Computed values

tetragonal strontium aluminum niobate [P4/mmm, No. 123] by SevenNet-l3i5+D3(BJ) (machine-learned potential) (remark: without LO-TO splitting) => maximum zone-center phonon frequency (no LO-TO splitting) 759 cm^-1
wurtzite mercuric telluride by Stillinger-Weber (force field) (remark: without LO-TO splitting) => maximum zone-center phonon frequency (no LO-TO splitting) 171 cm^-1 [experimental value: HgTe (zinc blende, F-43m): highest zone-centre phonon = 116 cm⁻¹ (film, 1.5 K, resonant Raman scattering)]